{"compound": "Na2AlVO4", "space_group": "P2/m", "method": "MACE-MPA-0 (machine-learned potential)", "remark": "not the ground state", "arithmetic mean of the Voigt and Reuss shear moduli [GPa]": 72.85, "aggregate Young's modulus Y (VRH) [GPa]": 182.0, "maximum zone-centre vibrational frequency of the computational cell [cm⁻¹]": 644.9, "Poisson's ratio (Voigt–Reuss–Hill average)": 0.249, "polycrystalline P-wave velocity [km/s]": 7.681, "transverse elastic wave velocity in the polycrystal [km/s]": 4.440}
{"compound": "Zr2PdSi2", "space_group": "C2/m", "method": "SevenNet-0 (machine-learned potential)", "arithmetic mean of the Voigt and Reuss shear moduli [GPa]": 42.62, "aggregate Young's modulus Y (VRH) [GPa]": 116.5, "Poisson's ratio (Voigt–Reuss–Hill average)": 0.367, "polycrystalline P-wave velocity [km/s]": 5.555, "transverse elastic wave velocity in the polycrystal [km/s]": 2.543, "elastic Debye temperature θD [K]": 329.4}
{"compound": "Sc2Cu9Ga", "space_group": "P4/mmm", "method": "MACE-MPA-0 (machine-learned potential)", "arithmetic mean of the Voigt and Reuss shear moduli [GPa]": 31.60, "aggregate Young's modulus Y (VRH) [GPa]": 86.64, "elastic stiffness c11 [GPa]": 146.0, "elastic stiffness c12 [GPa]": 83.49, "elastic stiffness c13 [GPa]": 104.9, "elastic stiffness c33 [GPa]": 128.2}
{"compound": "SrCu2GeSb2", "space_group": "P-3m1", "method": "DFT-HSE06", "arithmetic mean of the Voigt and Reuss shear moduli [GPa]": 25.09, "aggregate Young's modulus Y (VRH) [GPa]": 65.38, "elastic stiffness c11 [GPa]": 105.7, "elastic stiffness c12 [GPa]": 51.02, "elastic stiffness c13 [GPa]": 36.39, "elastic stiffness c33 [GPa]": 62.69}
{"compound": "ordered MgSe0.75S0.25", "space_group": "P-43m", "method": "DFT-PBEsol", "arithmetic mean of the Voigt and Reuss shear moduli [GPa]": 15.76, "aggregate Young's modulus Y (VRH) [GPa]": 42.82, "elastic stiffness c11 [GPa]": 62.09, "elastic stiffness c12 [GPa]": 44.64, "elastic stiffness c44 [GPa]": 23.40}
{"compound": "V10Os", "space_group": "C2/m", "method": "MACE-MPA-0 (machine-learned potential)", "arithmetic mean of the Voigt and Reuss shear moduli [GPa]": 56.50, "aggregate Young's modulus Y (VRH) [GPa]": 155.9, "Poisson's ratio (Voigt–Reuss–Hill average)": 0.380, "polycrystalline P-wave velocity [km/s]": 6.098, "transverse elastic wave velocity in the polycrystal [km/s]": 2.685, "elastic Debye temperature θD [K]": 379.2}
{"compound": "VNi", "space_group": "P4/mmm", "method": "MACE-MPA-0 (machine-learned potential)", "arithmetic mean of the Voigt and Reuss shear moduli [GPa]": 83.83, "aggregate Young's modulus Y (VRH) [GPa]": 218.7, "elastic stiffness c11 [GPa]": 315.4, "elastic stiffness c12 [GPa]": 109.2, "elastic stiffness c13 [GPa]": 123.4, "elastic stiffness c33 [GPa]": 336.3}
{"compound": "Sn2PtS6", "space_group": "P-3m1", "method": "r²SCAN+rVV10", "arithmetic mean of the Voigt and Reuss shear moduli [GPa]": 26.06, "aggregate Young's modulus Y (VRH) [GPa]": 64.51, "elastic stiffness c11 [GPa]": 159.0, "elastic stiffness c12 [GPa]": 43.43, "elastic stiffness c13 [GPa]": 16.26}
{"compound": "CrPtGa", "space_group": "P3m1", "method": "DFT-r2SCAN", "remark": "doubtful: the cell is unstable against strain in DFT", "arithmetic mean of the Voigt and Reuss shear moduli [GPa]": 33.41, "aggregate Young's modulus Y (VRH) [GPa]": 93.30, "elastic stiffness c11 [GPa]": 223.3, "elastic stiffness c12 [GPa]": 161.8, "elastic stiffness c13 [GPa]": 82.40, "elastic stiffness c33 [GPa]": 253.3}
{"compound": "Cd2Zn3S4Te", "space_group": "R3m", "method": "PET-OMAD-S (machine-learned potential)", "arithmetic mean of the Voigt and Reuss shear moduli [GPa]": 20.17, "aggregate Young's modulus Y (VRH) [GPa]": 54.45, "elastic stiffness c11 [GPa]": 85.83, "elastic stiffness c12 [GPa]": 46.27, "elastic stiffness c13 [GPa]": 40.51, "elastic stiffness c33 [GPa]": 121.1}
{"compound": "zinc-blende InSb", "space_group": "F-43m", "experimental value": "shear modulus 24.2 GPa (zincblende, isotropic polycrystal average), Young's modulus 61.9 GPa (zincblende, isotropic polycrystal average), C11 69.18 GPa (zinc blende), C12 36.7 GPa (zincblende, 298 K), C44 30.2 GPa (cubic ZnS structure), Poisson's ratio 0.298 (isotropic average of measured elastic constants)", "method": "DFT (LDA)", "arithmetic mean of the Voigt and Reuss shear moduli [GPa]": 22.08, "aggregate Young's modulus Y (VRH) [GPa]": 57.41, "elastic stiffness c11 [GPa]": 67.33, "elastic stiffness c12 [GPa]": 38.18, "elastic stiffness c44 [GPa]": 29.16, "Poisson's ratio (Voigt–Reuss–Hill average)": 0.300}
{"compound": "Mg3VO4", "space_group": "Cmmm", "method": "SevenNet-0 (machine-learned potential)", "arithmetic mean of the Voigt and Reuss shear moduli [GPa]": 48.00, "aggregate Young's modulus Y (VRH) [GPa]": 126.6, "Poisson's ratio (Voigt–Reuss–Hill average)": 0.319, "polycrystalline P-wave velocity [km/s]": 6.777, "transverse elastic wave velocity in the polycrystal [km/s]": 3.492, "elastic Debye temperature θD [K]": 542.0}
{"compound": "RhSn2", "space_group": "Fm-3m", "method": "PET-MAD-S 1.6 (machine-learned potential)", "arithmetic mean of the Voigt and Reuss shear moduli [GPa]": 32.71, "aggregate Young's modulus Y (VRH) [GPa]": 88.33, "elastic stiffness c11 [GPa]": 144.0, "elastic stiffness c12 [GPa]": 75.42, "elastic stiffness c44 [GPa]": 31.69, "Poisson's ratio (Voigt–Reuss–Hill average)": 0.350}
{"compound": "Yb6TaO12", "space_group": "R-3", "method": "MACE-MPA-0 (machine-learned potential)", "remark": "doubtful: this method may have relaxed the cell to another structure than the given one", "arithmetic mean of the Voigt and Reuss shear moduli [GPa]": 31.44, "aggregate Young's modulus Y (VRH) [GPa]": 83.49, "elastic stiffness c11 [GPa]": 147.8, "elastic stiffness c12 [GPa]": 74.78, "elastic stiffness c13 [GPa]": 47.52, "elastic stiffness c33 [GPa]": 109.4}
{"compound": "InGa5BP7", "space_group": "R3m", "method": "PET-OMAD-S (machine-learned potential)", "arithmetic mean of the Voigt and Reuss shear moduli [GPa]": 44.04, "aggregate Young's modulus Y (VRH) [GPa]": 111.8, "elastic stiffness c11 [GPa]": 139.8, "elastic stiffness c12 [GPa]": 52.75, "elastic stiffness c13 [GPa]": 41.91, "elastic stiffness c33 [GPa]": 179.0}
{"compound": "ordered In0.5Al0.5As0.5Sb0.5", "space_group": "P4/mmm", "method": "PET-MAD-S 1.6 (machine-learned potential)", "arithmetic mean of the Voigt and Reuss shear moduli [GPa]": 27.43, "aggregate Young's modulus Y (VRH) [GPa]": 71.79, "elastic stiffness c11 [GPa]": 102.0, "elastic stiffness c12 [GPa]": 64.01, "elastic stiffness c13 [GPa]": 25.16, "elastic stiffness c33 [GPa]": 131.1}
{"compound": "ordered In0.5Al0.5P0.75Sb0.25", "space_group": "Cm", "method": "MACE-MPA-0+D3(BJ) (machine-learned potential)", "arithmetic mean of the Voigt and Reuss shear moduli [GPa]": 30.23, "aggregate Young's modulus Y (VRH) [GPa]": 80.24, "Poisson's ratio (Voigt–Reuss–Hill average)": 0.327, "HV (empirical estimate) [GPa]": 4.565, "polycrystalline P-wave velocity [km/s]": 5.277, "transverse elastic wave velocity in the polycrystal [km/s]": 2.674}
{"compound": "TaRu3", "space_group": "I4/mmm", "method": "MACE-MPA-0 (machine-learned potential)", "arithmetic mean of the Voigt and Reuss shear moduli [GPa]": 113.8, "aggregate Young's modulus Y (VRH) [GPa]": 298.2, "elastic stiffness c11 [GPa]": 361.1, "elastic stiffness c12 [GPa]": 198.7, "elastic stiffness c13 [GPa]": 212.9, "elastic stiffness c33 [GPa]": 378.8}
{"compound": "PtFe15", "space_group": "Pm-3m", "method": "MACE-MPA-0 (machine-learned potential)", "arithmetic mean of the Voigt and Reuss shear moduli [GPa]": 87.23, "aggregate Young's modulus Y (VRH) [GPa]": 228.4, "elastic stiffness c11 [GPa]": 267.8, "elastic stiffness c12 [GPa]": 165.4, "elastic stiffness c44 [GPa]": 124.7, "Poisson's ratio (Voigt–Reuss–Hill average)": 0.309}
{"compound": "CsGeO6Cl", "space_group": "P312", "method": "DFT-PBEsol", "arithmetic mean of the Voigt and Reuss shear moduli [GPa]": 30.46, "aggregate Young's modulus Y (VRH) [GPa]": 79.26, "elastic stiffness c11 [GPa]": 181.1, "elastic stiffness c12 [GPa]": 77.14, "elastic stiffness c13 [GPa]": 17.63, "elastic stiffness c33 [GPa]": 82.27}
{"compound": "LiPd2", "space_group": "Fd-3m", "method": "SevenNet-0 (machine-learned potential)", "arithmetic mean of the Voigt and Reuss shear moduli [GPa]": 33.68, "aggregate Young's modulus Y (VRH) [GPa]": 92.22, "elastic stiffness c11 [GPa]": 139.3, "elastic stiffness c12 [GPa]": 106.5, "elastic stiffness c44 [GPa]": 54.33, "Poisson's ratio (Voigt–Reuss–Hill average)": 0.369}
{"compound": "Mg2BeCd2HgS6", "space_group": "Pm", "method": "PET-OMat-S (machine-learned potential)", "arithmetic mean of the Voigt and Reuss shear moduli [GPa]": 19.91, "aggregate Young's modulus Y (VRH) [GPa]": 53.47, "Poisson's ratio (Voigt–Reuss–Hill average)": 0.343, "polycrystalline P-wave velocity [km/s]": 4.525, "transverse elastic wave velocity in the polycrystal [km/s]": 2.212, "elastic Debye temperature θD [K]": 260.2}
{"compound": "NbAuMg", "space_group": "P63/mmc", "method": "PET-MAD-S 1.6 (machine-learned potential)", "arithmetic mean of the Voigt and Reuss shear moduli [GPa]": 45.58, "aggregate Young's modulus Y (VRH) [GPa]": 120.7, "elastic stiffness c11 [GPa]": 175.5, "elastic stiffness c12 [GPa]": 83.24, "elastic stiffness c13 [GPa]": 66.21, "elastic stiffness c33 [GPa]": 253.1}
{"compound": "MnFe14Si", "space_group": "Cmmm", "method": "PET-OMat-S (machine-learned potential)", "arithmetic mean of the Voigt and Reuss shear moduli [GPa]": 83.13, "aggregate Young's modulus Y (VRH) [GPa]": 210.2, "Poisson's ratio (Voigt–Reuss–Hill average)": 0.264, "polycrystalline P-wave velocity [km/s]": 5.710, "transverse elastic wave velocity in the polycrystal [km/s]": 3.233, "elastic Debye temperature θD [K]": 477.2}
{"compound": "Hg5ZnSe5Te", "space_group": "P3", "method": "Stillinger-Weber (force field)", "arithmetic mean of the Voigt and Reuss shear moduli [GPa]": 19.48, "aggregate Young's modulus Y (VRH) [GPa]": 52.04, "elastic stiffness c11 [GPa]": 80.27, "elastic stiffness c12 [GPa]": 41.11, "elastic stiffness c13 [GPa]": 36.97, "elastic stiffness c33 [GPa]": 83.65}
{"compound": "Ga3AlBN5", "space_group": "R3m", "method": "PET-OMAD-S (machine-learned potential)", "arithmetic mean of the Voigt and Reuss shear moduli [GPa]": 80.76, "aggregate Young's modulus Y (VRH) [GPa]": 214.1, "elastic stiffness c11 [GPa]": 296.0, "elastic stiffness c12 [GPa]": 196.9, "elastic stiffness c13 [GPa]": 97.84, "elastic stiffness c33 [GPa]": 468.7}
{"compound": "FeNi9Pd2", "space_group": "P4/mmm", "method": "PET-OMat-S (machine-learned potential)", "arithmetic mean of the Voigt and Reuss shear moduli [GPa]": 84.35, "aggregate Young's modulus Y (VRH) [GPa]": 220.1, "elastic stiffness c11 [GPa]": 256.0, "elastic stiffness c12 [GPa]": 154.8, "elastic stiffness c13 [GPa]": 152.7, "elastic stiffness c33 [GPa]": 261.1}
{"compound": "Sc5Ag4Cd", "space_group": "P4/mmm", "method": "DFT-r2SCAN", "arithmetic mean of the Voigt and Reuss shear moduli [GPa]": 36.25, "aggregate Young's modulus Y (VRH) [GPa]": 95.15, "elastic stiffness c11 [GPa]": 118.1, "elastic stiffness c12 [GPa]": 67.86, "elastic stiffness c13 [GPa]": 71.07, "elastic stiffness c33 [GPa]": 105.4}
{"compound": "Mg2ScN", "space_group": "R-3m", "method": "DFT (LDA)", "arithmetic mean of the Voigt and Reuss shear moduli [GPa]": 29.71, "aggregate Young's modulus Y (VRH) [GPa]": 77.84, "elastic stiffness c11 [GPa]": 169.4, "elastic stiffness c12 [GPa]": 45.32, "elastic stiffness c13 [GPa]": 26.09, "elastic stiffness c33 [GPa]": 103.0}
{"compound": "ordered Cd0.75Hg0.25S0.5Te0.5", "space_group": "R3m", "method": "Stillinger-Weber (force field)", "arithmetic mean of the Voigt and Reuss shear moduli [GPa]": 23.58, "aggregate Young's modulus Y (VRH) [GPa]": 60.86, "elastic stiffness c11 [GPa]": 77.03, "elastic stiffness c12 [GPa]": 30.61, "elastic stiffness c13 [GPa]": 32.32, "elastic stiffness c33 [GPa]": 92.92}
{"compound": "GaBiTe2", "space_group": "R-3m", "method": "MACE-MPA-0 (machine-learned potential)", "arithmetic mean of the Voigt and Reuss shear moduli [GPa]": 16.87, "aggregate Young's modulus Y (VRH) [GPa]": 42.62, "elastic stiffness c11 [GPa]": 55.25, "elastic stiffness c12 [GPa]": 15.38, "elastic stiffness c13 [GPa]": 23.41, "elastic stiffness c33 [GPa]": 36.94}
{"compound": "Ti2V3Mo", "space_group": "R-3m", "method": "SevenNet-0 (machine-learned potential)", "remark": "doubtful: it relaxed to a cell whose proportions differ from the given one's by over 8%", "arithmetic mean of the Voigt and Reuss shear moduli [GPa]": 32.54, "aggregate Young's modulus Y (VRH) [GPa]": 91.31, "elastic stiffness c11 [GPa]": 190.2, "elastic stiffness c12 [GPa]": 124.3, "elastic stiffness c13 [GPa]": 141.9, "elastic stiffness c33 [GPa]": 230.9}